DFT results

In the lab, PbSe (Fm-3m) shows a volume of 28.71 Å³/atom (diffraction). According to HSE06, clausthalite (lead selenide) has a volume per atom of 29.4 Å³ per atom.
According to PET-OMat-S (machine-learned potential), tetragonal Co4Si [I4/m, tetragonal] has a B_0 of 183 GPa.
In the lab, ZnSiAs2 (I-42d) shows a formation enthalpy of -92.9 kJ/mol, or -0.241 eV/atom. According to r2SCAN, chalcopyrite ZnSiAs2 [I-42d] has an enthalpy of formation of -0.28 eV atom⁻¹.
According to PBEsol, trigonal Sr2Ag2AsBi [P3m1, trigonal] has an electronic DOS in a window of about ±0.4 eV centered on the Fermi energy of 0.128 states/eV per atom.
According to r²SCAN+D3(BJ), trigonal IrSeF [P3m1, trigonal] has an enthalpy of formation of -0.86 eV atom⁻¹.
At the PET-OMAD-S (machine-learned potential) level, orthorhombic LaYScGaC [Pmmm, orthorhombic] (1/1 SL) shows a B_0 of 75 GPa.
According to HSE06, monoclinic cobalt monosilicide (CoSi) [C2/m, monoclinic] has an electronic DOS in a window of about ±0.4 eV centered on the Fermi energy of 0.299 states/eV per atom.
According to r²SCAN+rVV10, Ti2Ta2Ru2Co3Ni3 [R3m] (2 + 2 superlattice) (remark: doubtful: it includes the strain energy of another functional's geometry) has an enthalpy of formation of -0.18 eV atom⁻¹.